Simulation summary

With GGA-PBEsol, we obtain for monoclinic LaNbO4 in P2/c an ε(0) of 18.2. Measurements on LaNbO4 (phase not stated) find a static permittivity of 19.3 (ceramic, sintered at 1250 C).

With GGA-PBEsol, we obtain for rhombohedral KScSe2 in R3m an ε(0) of 15.3.

Calculations on rhombohedral Be2Zn3STe4 in R3m with r²SCAN yield an ε(0) of 14.5.

Calculations on rhombohedral LaGaO3 in R-3c with r²SCAN yield an ε(0) of 30.7. When LaGaO3 (Pnma) is measured, the static permittivity is 25 (single crystal).

With r²SCAN, we obtain for tetragonal NaInSe2 in I-42d an ε(0) of 7.9.

With GGA-PBEsol, we obtain for rhombohedral KInC2O6 in R-3 an ε(0) of 7.3.

With GGA-PBEsol, we obtain for monoclinic Mg4TaNbN6 in Cm (+1.6% biaxial strain in the (100) plane) an ε(0) of 10.6.

With r²SCAN, we obtain for monoclinic Mg3PBr3 in Pm an ε(0) of 6.0.

With r²SCAN, we obtain for monoclinic CsKAuP in P2_1/m (at 2 GPa) (remark: doubtful) an ε(0) of 10.9.

With r²SCAN, we obtain for tetragonal RbClF in I4/mmm (on the lattice of CsClF) an ε(0) of 12.2.

Calculations on cubic Cs2PoCl6 in Fm-3m with GGA-PBEsol yield an ε(0) of 7.7.

With GGA-PBEsol, we obtain for NaMgBN2 in I-4m2 an ε(0) of 6.0.

With r²SCAN, we obtain for hexagonal KAgF2 in P6_3/mmc an ε(0) of 7.6.

With GAM, we obtain for tetragonal Na2AgNbO4 in I-42m an ε(0) of 6.7.

With r²SCAN, we obtain for monoclinic Zn6S5Te in Cm an ε(0) of 9.2.

With GGA-PBEsol, we obtain for tetragonal Ga2SiSe in I-42d (+1% biaxial strain in the (100) plane, other dimensions held) (remark: doubtful) an ε(0) of 16.8.

Calculations on cubic Fr2LuAgBr6 in Fm-3m (+1.5% uniaxial strain along [110]) with r²SCAN+D3(BJ)-ATM yield an ε(0) of 8.7.

Calculations on ZnAl2O4 spinel in Fd-3m (-2.25% uniaxial strain along [111]) with r²SCAN+D3(BJ) yield an ε(0) of 8.3. In experiments on unstrained ZnAl2O4 (spinel, Fd-3m), the static permittivity is 8.5 (ceramic, at microwave frequency).

Calculations on zinc-blende BP in F-43m (+2% uniaxial strain along [110]) with r²SCAN+D3(BJ)-ATM yield an ε(0) of 8.8. In the lab, unstrained BP (F-43m) shows a static permittivity of 11.

Calculations on rhombohedral CaMgSe2 in R-3m with GGA-PBEsol yield an ε(0) of 14.1.

With GGA-PBEsol, we obtain for titanite-type CaGe2O5 in C2/c (+2% biaxial strain in the (001) plane) an ε(0) of 12.6. In experiments on unstrained CaGe2O5 (phase not stated), the static permittivity is 10.9 (ceramic, at 10 GHz).

With GAM, we obtain for tetragonal Sr2OPo in P4/nmm an ε(0) of 15.4.

Calculations on chalcopyrite CuAlS2 in I-42d (+3% uniaxial strain along [001]) with r²SCAN+D3(BJ) yield an ε(0) of 7.9. In experiments on unstrained CuAlS2 (I-42d), the static permittivity is 7.78 (average over crystal directions).

Calculations on rhombohedral CsMgZnBO3Br2 in R3 with r²SCAN yield an ε(0) of 4.5.

Calculations on C-type Lu2Si2O7 (at 16 GPa) with r²SCAN yield an ε(0) of 8.8.

Calculations on orthorhombic Be2Cd2SeTe3 in Amm2 with r²SCAN yield an ε(0) of 10.3.

Calculations on 3C-SiC in F-43m (+2.25% shear strain between [110] and [001]) with GGA-PBEsol yield an ε(0) of 10.4. Experiment gives unstrained SiC (3C, F-43m) a static permittivity of 9.52 (298 K).

Calculations on monoclinic MgCd2ZnSe4 in Pm (at 0.5 GPa) with GGA-PBEsol (remark: doubtful) yield an ε(0) of 9.6.

Calculations on tetragonal K2Li2SeTe in P4mm (-1.2% uniaxial strain along [110]) with r²SCAN+D3(BJ) yield an ε(0) of 7.6.

Calculations on chalcopyrite AgAlS2 with GGA-PBEsol yield an ε(0) of 8.3.

With GGA-PBEsol, we obtain for orthorhombic BaY2S2Se2 in Cccm an ε(0) of 11.2.

With r²SCAN, we obtain for orthorhombic Mg3Hf2TiIr3Ga3 in Imm2 (+1.2% biaxial strain in the (001) plane) an ε(0) of 34.5.